| Formula | Space group | System | Theory | Result | observed |
|---|---|---|---|---|---|
| Rh2O3(II)-type indium oxide | - | - | r2SCAN meta-GGA | a 7.991 Å; length of lattice vector b 5.527 Å; cell length c 5.622 Å; mass density 7.427 g/cm3; average nearest-neighbour interatomic distance 2.146 Å; avg. distance from In to its 6 NNs 2.202 Å | a = 7.929, b = 5.482, c = 5.59 Å (powder, on the paper's own axes); In2O3 (D5_3, Ia-3): density = 7.179 g/cm³ |
| D023 zirconium trialuminide | I4/mmm | Ga_Al defect (site 2 of 3), x_Ga = 4.17% | r2SCAN meta-GGA | a 3.993 Å; cell length c 17.24 Å; ⟨d_NN⟩ (dopant site, 12-fold coordination) 2.929 Å; relative change in mean atomic volume -0.097 % | - |
| HfFeGe | P6̄2m | - | DFT (PBEsol) | a 6.439 Å; cell length c 3.676 Å; mass density 11.59 g/cm3; average nearest-neighbour interatomic distance 2.512 Å; avg. distance from Ge to its 9 NNs 2.574 Å | a = 6.56, c = 3.725 Å (single crystal, single-crystal X-ray diffraction) |
| PtPdF₈ | C2 | - | DFT (PBE) | a 9.490 Å; length of lattice vector b 6.041 Å; cell length c 6.712 Å; mass density 5.517 g/cm3; average nearest-neighbour interatomic distance 1.928 Å; conventional unit cell angle β 134.8 deg | - |
| Hf₂Nb₃WN₆ | P3m1 | Ta_W defect, 1/4 substitution | DFT (PBE) | a 3.012 Å; cell length c 16.78 Å; ⟨d_NN⟩ (dopant site, 6-fold coordination) 2.203 Å; relative change in mean atomic volume 0.139 % | - |
| MnNiP | P-62m | As substituting for P (next to 6 Mn and 3 Ni), 1 in 9 | DFT (PBEsol) | a 5.812 Å; cell length c 3.410 Å; ⟨d_NN⟩ (dopant site, 9-fold coordination) 2.431 Å; relative change in mean atomic volume 1.331 % | - |
| SnSi5 | P-3m1 | Al substituting for Si (site 4 of 5), 1 in 30 | DFT (PBEsol) | a 3.936 Å; cell length c 19.85 Å; ⟨d_NN⟩ (dopant site, 4-fold coordination) 2.528 Å; relative change in mean atomic volume 0.304 % | - |
| InGa5As3Sb3 | P3m1 | Ge substituting for Sb (site 2 of 3), 1 in 9 | DFT-LDA | a 4.132 Å; cell length c 20.63 Å; ⟨d_NN⟩ (dopant site, 4-fold coordination) 2.417 Å; relative change in mean atomic volume -1.349 % | - |
| CuAl₃ | P3̄m1 | Cd_Al defect (next to 9 Al and 3 Cu), 1/27 substitution | DFT (PBEsol) | a 2.805 Å; cell length c 8.763 Å; ⟨d_NN⟩ (dopant site, 12-fold coordination) 2.824 Å; relative change in mean atomic volume 1.108 % | - |
| GeSiO₄ | I4₁md | - | DFT (PBE) | a 6.168 Å; cell length c 5.605 Å; mass density 5.131 g/cm3; average nearest-neighbour interatomic distance 1.799 Å; shortest nearest-neighbor distance 1.774 Å | - |
| NbMo₂ | P3̄m1 | - | DFT (PBEsol) | a 3.030 Å; cell length c 6.187 Å; mass density 9.614 g/cm3; average nearest-neighbour interatomic distance 2.673 Å; shortest nearest-neighbor distance 2.640 Å | - |
| Mg₃Zn₅Te₈ | Pmm2 | Ag_Zn defect (site 3 of 3), 1/10 substitution | r2SCAN meta-GGA | a 4.416 Å; length of lattice vector b 17.61 Å; cell length c 6.300 Å; ⟨d_NN⟩ (dopant site, 4-fold coordination) 2.748 Å; relative change in mean atomic volume 0.503 % | - |